{"formula": "NiTaB2", "sg": "No. 62", "xc": "r²SCAN, at 300 K with vibrations", "equilibrium volume at 300 K (r2SCAN + phonons) [A^3/atom]": 9.56, "experiment": "volume = 9.58 Å³/atom (diffraction)"}